DFT results

Compound; Space group; Case; Method; Remark; Result; measured
orthorhombic Ti₄CoCuAl₄; Amm2, No. 38; -; r2SCAN; -; average volume per atom 15 Å^3/atom; -
hexagonal nickel monosilicide; P6₃/mmc, No. 194; -; LDA; without LO-TO splitting; highest phonon wavenumber at q = 0 (without LO–TO splitting) 379 1/cm; NiSi (Pnma): highest zone-centre phonon = 398 cm⁻¹ (film, Raman scattering at room temperature)
NiAs-type MgSe; P63/mmc; -1.5% biaxial strain in the (0001) plane; r2SCAN; without LO-TO splitting; highest phonon wavenumber at q = 0 (without LO–TO splitting) 379 1/cm; -
trigonal ScAu₂AgGa₂; P3̄m1, No. 164; -; r2SCAN+D3(BJ)+SOC; -; E_f -0.5 eV/atom; -
cubic LiLuNiSn; F4̄3m, No. 216; +2% biaxial strain in the (001) plane; r2SCAN; -; "energy relative to the unstrained structure 7.253 meV per atom; mean in-plane normal stress in the tension-positive convention 3.399 GPa"; -
wurtzite GaN; P63mc; -; SOGGA11; -; average volume per atom 11 Å^3/atom; volume = 11.52 Å³/atom (diffraction)
Ca2O2Cl3; C2/m; -; HSE06; without LO-TO splitting; highest phonon wavenumber at q = 0 (without LO–TO splitting) 1229 1/cm; -
tetragonal ordered Cd₀.₅Zn₀.₅S; P4̄m2, No. 115; -; PBEsol; -; frequency of the lowest Γ-point optical mode (negative values denote imaginary frequencies) 67.45 1/cm; -
wurtzite GaP; P63mc; at 1 GPa; evGW0@PBEsol; -; calculated smallest direct gap 2.305 eV; GaP (P63mc): band gap = 2.19 eV (nanostructure, film, 10 K, photoluminescence excitation)
tetragonal TiVAl₆; P4/mmm, No. 123; -; HSE06; -; E_f -0.4 eV/atom; -
orthorhombic ordered Sc₀.₅In₀.₅N; Pmmm, No. 47; -; LAK; doubtful; hole conductivity effective mass (directional harmonic mean) 0.493 m_0; -
HfNb5N6; P-6m2; -; MACE-MPA-0 (machine-learned potential); -; "VRH shear modulus G 180.8 GPa; Hill-averaged Young's modulus 461.4 GPa; elastic modulus C11 581.7 GPa; elastic modulus C12 191.9 GPa; elastic modulus C13 243.9 GPa; elastic modulus C33 565.3 GPa"; -